DFT results

HfTiMnNi (P4mm) was studied in MACE-MPA-0 (machine-learned potential) (remark: without LO-TO splitting), where its maximum zone-center phonon frequency (no LO-TO splitting) equals 263 cm⁻¹. Within DFT-PBEsol, Ca2AuPd (Fm-3m) is found to have a V/N of 21.8 Å³/atom. HgTl2SnI4 (C2/m) was studied in DFT (r2SCAN), where its ΔH_f equals -0.68 eV per atom. AuSn2 (I4/mcm) was studied in WC, where its mean density of states in a window of roughly ±0.2 eV centred on E_F equals 0.402 states/eV per atom. LaTaAsO (P4/nmm) was studied in DFT-PBEsol, where its density equals 9.055 g/cm3, its average distance from each atom to its closest neighbor equals 2.505 angstrom, its a-axis lattice constant equals 4.014 angstrom, its cell length c equals 9.352 angstrom and its mean As-site bond distance (CN = 4) equals 2.657 angstrom. Sr2BeAs2 (Cmc2_1) was studied in revTPSS, where its mean density of states in a window of roughly ±0.2 eV centred on E_F equals 0.076 states/eV per atom. SnGeSeTe (R3m) (+1.5% biaxial strain in the (0001) plane) was studied in HISS, where its theoretical E_g^dir equals 0.838 eV. Cu3Au-type Pt3In ((111)-plane biaxial strain: +0.8%) was studied in DFT (LDA), where its mean density of states in a window of roughly ±0.2 eV centred on E_F equals 0.730 states/eV per atom, its mean carrier speed at the Fermi energy equals 4.053 10⁵ m/s, its strain energy equals 2.141 meV per atom and its avg. in-plane stress (+ = tension) equals 2.835 GPa. Within DFT-PBEsol, InSn (P4/mmm) is found to have a lowest zone-center optical phonon frequency (negative if imaginary) of 30.86 cm⁻¹. Within HSE06+D3, Te2Se (P6_3mc) is found to have a theoretical E_g^dir of 0.871 eV. W2Ru3Ag3 (Amm2) was studied in PET-OMAD-S (machine-learned potential) (remark: without LO-TO splitting), where its maximum zone-center phonon frequency (no LO-TO splitting) equals 231 cm⁻¹. Zr3S5Te (P3m1) (uniaxially strained by -1.5% along [11-20]) was studied in r2SCAN+D3(BJ), where its mean density of states in a window of roughly ±0.2 eV centred on E_F equals 0.197 states/eV per atom, its strain energy equals 2.091 meV per atom and its σ (uniaxial, tension positive) equals -1.757 GPa. Within DFT (LDA), CsBeAs (C2/m) is found to have a theoretical E_g^dir of 1.416 eV. kesterite CZTSe was studied in DFT-PBEsol, where its lowest zone-center optical phonon frequency (negative if imaginary) equals 58.89 cm⁻¹, its mean phonon thermal conductivity κ_ph at a temperature of 300 K equals 7.516 W/mK, its lattice thermal conductivity κ_⊥ (normal to c) at room temperature equals 7.551 W/mK, its phonon thermal conductivity along the c-axis at room temperature equals 7.448 W/mK and its κ_l,avg (300 K, no isotope scattering) equals 7.620 W/mK. In the lab, it shows a thermal conductivity of 3.2 W/(m K). SrCuSeF (P4/nmm) (uniaxially strained by +2% along [110]) was studied in DFT-PBEsol, where its strain energy equals 1.372 meV per atom and its σ (uniaxial, tension positive) equals 1.233 GPa. Mg2Ag2Ga2Se3S3 (P1) was studied in r2SCAN0, where its theoretical VBM–CBM gap equals 2.61 eV. YAgTe2 (P2/m) was studied in DFT-PBEsol, where its B_0 equals 40 GPa. Within PET-OMAD-S (machine-learned potential), fergusonite LaNbO4 (C2/c) (+2% biaxial strain in the (010) plane) is found to have a V/N of 14.2 Å³/atom. Measurements on unstrained LaNbO4 (C2/c) find a volume of 13.95 Å³/atom (diffraction). Ba2SrSeO6 (Fm-3m) was studied in DFT (LDA), where its ΔH_f equals -2.47 eV per atom. Within r2SCAN+rVV10, galena (lead sulfide) (Fm-3m) is found to have a V/N of 26.2 Å³/atom. In experiments on it, the volume is 25.98 Å³/atom (200 K, diffraction). Within DFT-PBEsol, Fe3NiCo2 (Cmmm) is found to have a mean density of states in a window of roughly ±0.2 eV centred on E_F of 0.935 states/eV per atom, a spin polarization around the Fermi energy of -69.97 %, a modulus of rigidity (Hill average) of 68.79 GPa, a Young's modulus (Voigt–Reuss–Hill average) of 186.5 GPa, a largest local spin magnetic moment μ_spin of 2.709 Bohr magnetons and a polycrystalline Poisson's ratio ν (Hill average) of 0.356. BaMgPd2Zn2 (P-3m1) was studied in rSCAN (remark: doubtful: it includes the strain energy of another functional's geometry), where its ΔH_f equals -0.53 eV per atom. Sc3IrGa2AlGe2 (Amm2) was studied in r2SCAN+SOC, where its V/N equals 17.4 Å³/atom. Within DFT (r2SCAN), anti-Ruddlesden–Popper Ca4Bi2O is found to have a V/N of 26.4 Å³/atom. Sc3Ru2Zn (P4/mmm) was studied in PET-OMat-S (machine-learned potential), where its V/N equals 17.5 Å³/atom. ScCu4In (F-43m) (+2.4% [001] uniaxial strain, lateral dimensions fixed) was studied in OFR2, where its mean density of states in a window of roughly ±0.2 eV centred on E_F equals 0.110 states/eV per atom, its strain energy equals 4.361 meV per atom and its σ (uniaxial, tension positive) equals 4.558 GPa. Hg3In3As2PSe3 (Cm) was studied in r2SCAN+D3(BJ)-ATM (remark: doubtful: the gap is so narrow that the bands may be crossed or inverted), where its theoretical VBM–CBM gap equals 0.06 eV. Within DFT-PBEsol, Be2SSe (P-4m2) (at 8 GPa) is found to have a lowest zone-center optical phonon frequency (negative if imaginary) of 173.6 cm⁻¹, a mean phonon thermal conductivity κ_ph at a temperature of 300 K of 128.4 W/mK, a lattice thermal conductivity κ_⊥ (normal to c) at room temperature of 145.7 W/mK, a phonon thermal conductivity along the c-axis at room temperature of 93.78 W/mK and a κ_l,avg (300 K, no isotope scattering) of 183.3 W/mK. Within PET-OMAD-S (machine-learned potential), Cu2CdSiSTe2Se (Cm) (+2.4% shear strain between [100] and [010]) (remark: without LO-TO splitting) is found to have a maximum zone-center phonon frequency (no LO-TO splitting) of 428 cm⁻¹. Within hybrid DFT (HSE06), barium indate (P4/mmm) is found to have a theoretical VBM–CBM gap of 1.44 eV. In the lab, Ba2In2O5 (Ima2) shows an optical gap of 2.94 eV (at an unstated temperature, by diffuse reflectance spectroscopy, on a polycrystal). Within DFT (LDA), W3Se4Te2 (P-3m1) is found to have a ΔH_f of -0.19 eV per atom. MgY2O4 (Imma) was studied in DFT-PBEsol, where its ΔH_f equals -3.25 eV per atom.